Simulation summary

Calculations on the (11-20) surface of KTaO3 (R-3) (10.9 Å film) with rev-vdW-DF2 yield a computed band gap of 4.39 eV. Measurements on bulk KTaO3 (perovskite, Pm-3m) find a band gap of 3.5 eV (approximate).

Calculations on ScSb5Se6Te3 (Cm) with HSE06+D3 yield a computed band gap of 0.95 eV.

Calculations on InGaAsSb (P2221) with HSE12+SOC yield a computed band gap of 0.22 eV.

Calculations on a (1 0 0)-oriented silver antimony sulfide surface (P4mm) (5.5 Å film) with WC yield a computed band gap of 1.02 eV. When bulk AgSbS2 (miargyrite, monoclinic, Cc) is measured, the band gap is 1.72 eV (powder, diffuse reflectance spectroscopy).

With DFT-HSE06, we obtain for Sc4FeGa3 (P4/mmm) a computed band gap of 0.00 eV.

Calculations on YBiO2I2 (P4mm) with HSEsol yield a computed band gap of 2.55 eV.

With DFT-HSE06, we obtain for ordered Al2Se2Te0.5S0.5 (Pmm2) a computed band gap of 3.30 eV.

With HSE12s, we obtain for the (010) surface of MgZn3O4 (Cmcm) (7.8 Å film) a computed band gap of 0.73 eV. Experimentally, Mg0.25Zn0.75O (alloy, wurtzite, P63mc) has a band gap of 3.8 eV (film, 300 K, optical absorption).

Calculations on a (10-11)-oriented VW8Mo4 surface (R-3m) (7.6 Å film) with DFT-HSE06 yield a computed band gap of 0.00 eV.

Calculations on a (1 0 0)-oriented Hf2Rh2In surface (P4/mbm) (7.5 Å film) with PBEsol+DMFT yield a computed band gap of 0.00 eV.

Calculations on BaSrAl2 (Cmcm) with DFT-HSE06 yield a computed band gap of 0.00 eV.

With DFT-HSE06, we obtain for a (11-20)-oriented ordered MgSe0.5Te0.5 surface (R3m) (19.7 Å film) a computed band gap of 2.93 eV.

Calculations on CaBiO2Cl (P21/m) with GW (G0W0@PBE) yield a computed band gap of 4.95 eV.

Calculations on a (0 0 1)-oriented CaPtGa2 surface (Cmcm) (6.9 Å film) with DFT-PBEsol yield a computed band gap of 0.00 eV.

With vdW-DF-cx, we obtain for Na2LiBa3SbBi2 (Amm2) a computed band gap of 0.70 eV.

With DFT-HSE06, we obtain for FeCo10Ni (Pmm2) (remark: doubtful: the cell isn't fully relaxed) a computed band gap of 0.00 eV.

Calculations on a (0 1 0)-oriented Au2Ag7Ga2 surface (C2/m) (8.0 Å film) with r²SCAN+SOC yield a computed band gap of 0.00 eV.

Calculations on KNaNb2O6 (P4/mmm) with DFT-HSE06 yield a computed band gap of 2.93 eV.

With TM, we obtain for a (100) thin film of Sr2Pd2Bi3 (about 11 Å thick (on the ordered crystal's own axes)) a computed band gap of 0.00 eV.

Calculations on a two-dimensional crystal of ordered MoSSe0.5Te0.5 (Pm) (2 layers) with HSE06+D3(BJ) yield a computed band gap of 1.19 eV.

With HISS, we obtain for a (110) thin film of MoNi2Zn (about 7 Å thick) a computed band gap of 0.00 eV.

Calculations on HfTi4C2N3 (I4mm) with HISS yield a computed band gap of 0.00 eV.

With MS0, we obtain for a (100) thin film of TiCo2Al (about 9 Å thick (on the ordered crystal's own axes), with Ga for the outermost Al) (remark: doubtful) a computed band gap of 0.00 eV.

With DFT-HSE06, we obtain for a (0 1 0)-oriented Na3SbCo2O6 surface (C2/m) (9.1 Å film) a computed band gap of 3.10 eV.